crystal	symmetry	method	volume per atom [Å³/atom]	expt.
O12S3Sc2	R32	PBE	15	O12S3Sc2 (R-3c): volume = 14.46 Å³/atom (diffraction)
spinel Cr2FeS4	-	PBE	17	volume = 17.83 Å³/atom (diffraction)
NbNiSe3	C2/m	LDA	20	-
Al3B2O20P5	C2	r2SCAN	13	-
S8V3Zr	P-3m1	LDA	17	-
CuV2O6	I4122	r²SCAN+U	33	-
Al2LaPt2	I4/mmm	PBEsol	19	-
Lu2AlSi2	Immm	PBE	19	volume = 19.07 Å³/atom (diffraction)
LuMnOP	P4/nmm	r2SCAN	15	-
CaN6	Fd-3m	r2SCAN	73	-
Be2Ni7Y3	R-3m	PBEsol	13	-
LiAlSi2O6	Fmm2	r2SCAN	16	LiAlSi2O6 (C2/c): volume = 9.76 Å³/atom (298 K, diffraction)
ordered NaBeAs0.5P0.5	P4mm	r2SCAN	16	-
HgRb	P63/mmc	r2SCAN	47	-
Fe3Li8N6	Ibam	r2SCAN	10	-
O1-CoO2	-	r²SCAN+rVV10	10	CoO2 (Cm): volume = 10.12 Å³/atom (diffraction)